According to r²SCAN+rVV10, Ba2HgPuS5 (Cc) has a J_s of 0.20 T.

According to r²SCAN+U, CaY₃Ti₄O₁₂ (calcium yttrium titanium oxide) (P1) has a J_s of 0.15 T.

At the r²SCAN level, Ti2Pd3Al (P2/m) shows a J_s of 0.21 T and a spin polarization ratio at the Fermi level of 14 %.

At the r²SCAN level, Rb₂RuF₈ (rubidium ruthenium fluoride) (C2/m) shows a J_s of 0.053 T.

According to r²SCAN+U+rVV10, TlPbMnCl6 (P1) has a J_s of 0.20 T.

According to r²SCAN+U+rVV10, Fe(CF₃SO₃)₂·6H₂O (P1̄) has a J_s of 0.13 T.

According to r²SCAN+U+rVV10, Co(CO3)(O2) (P1) has a J_s of 0.14 T.

At the r²SCAN+rVV10 level, CsNpCl₆ (cesium neptunium chloride) (P1̄) shows a J_s of 0.096 T.

At the r²SCAN+U level, Ca₂FeMoO₆ (calcium iron molybdenum oxide) (P2₁/c) shows a J_s of 0.40 T. In the lab, it shows a saturation moment per atom of 0.37 μB (monoclinic double perovskite, ceramic, SQUID magnetometry).

According to r²SCAN+rVV10, Pu2N2F7 (Cmmm) has a J_s of 0.54 T.

At the r²SCAN level, CeAlH₆ (cerium aluminum hydride) (R3̄) shows a J_s of 0.16 T.

At the r²SCAN level, Na3GdF7 (P1) shows a J_s of 0.45 T.

At the r²SCAN level, Rb2KHg3F12 (P-1) shows a J_s of 0.034 T.

According to r²SCAN+U, K2CuZnF6 (P4/mbm) has a J_s of 0.088 T.

At the r²SCAN level, intermetallic NiPt₃ (P6̄m2) shows a J_s of 0.36 T and a spin polarization ratio at the Fermi level of -6 %.

At the r²SCAN+rVV10 level, PuNCl (R-3m) shows a J_s of 0.79 T.

According to r²SCAN+U, Cr2PaMoO8 (C2) has a J_s of 0.63 T.